Calculated properties

GGA-PBE gives monoclinic CoGe (strained +4.5% in shear between [010] and [100]) a mean nearest-neighbour distance of 2.373 Å, a shortest Co–neighbor distance in the first coordination shell of 2.343 Å and a distance from Co to its farthest first-shell neighbor of 2.767 Å.
GGA-PBEsol predicts that YB6 (Pm-3m) has a density of states N(E) averaged over approximately EF ± 0.2 eV of 0.121 states/eV per atom, a Hill-averaged Young's modulus of 209.7 GPa, a C11 of 471.2 GPa and a C12 of 30.70 GPa. Experiment gives YB6 (Pm-3m) a Young's modulus of 383 GPa.
r²SCAN gives alpha-CdIn2Se4 (under biaxial strain of +0.5% in the (001) plane) a calculated energy band gap of 1.33 eV. As measured, unstrained CdIn2Se4 (P-42m) has a band gap of 1.55 eV (photocurrent spectral response in a photoelectrochemical cell).
HSE06@PBE gives CuAu-ordered Ga2PAs (P-4m2, no. 115) (under biaxial strain of -1% in the (100) plane) a calculated Eg^dir of 1.657 eV. In the lab, GaP0.5As0.5 (alloy, F-43m) shows a smallest direct gap of 2.04 eV (polycrystal, 1e+17 carriers per cm³, 300 K, electroreflectance).
GGA-PBEsol predicts that Ba2ZrTiO6 (Amm2, no. 38) has a formation enthalpy of -3.28 eV/atom.
DFT-LDA predicts that TaMo2ReS8 (P3m1) has a magnetic moment per atom of 0.01 μB/atom.
GFN1-xTB (tight binding) predicts that WMoSe4 (P-6m2, no. 187) has a lowest zone-centre optic mode frequency (negative when imaginary) of 20.22 cm^-1.
GGA-PBEsol predicts that HfNb4N5 (Immm, no. 71) has an atomic volume of 10.7 Å3/atom.
RPBE predicts that WReO6 (P4/mmm) has a calculated energy band gap of 0.00 eV.
PET-OMat-S (machine-learned potential) predicts that PtSnReS6 (P3m1) (remark: doubtful: it includes the strain energy of another functional's geometry) has a formation enthalpy of -0.25 eV/atom.
PBE+D3(BJ) predicts that Mo3ReS8 (P-6m2, no. 187) has an a-axis length of 3.146 Å, a c-axis length of 23.99 Å, a ρ of 5.899 g/cm3 and a mean nearest-neighbour distance of 2.398 Å.
GGA-PBEsol gives In3Ga2AlP6 (P3m1, no. 156) (under biaxial strain of +2.4% in the (0001) plane) an ε⊥ (normal to the (0001) plane) of -1.245 %.